Y9C4OI8 in Pmmn by r2SCAN+rVV10 => atomic volume 27.4 Å3/atom [lab value: volume 27.47 Å³/atom (diffraction)]
Sr2CuZnGa2 in Ibam by r2SCAN => atomic volume 23.8 Å3/atom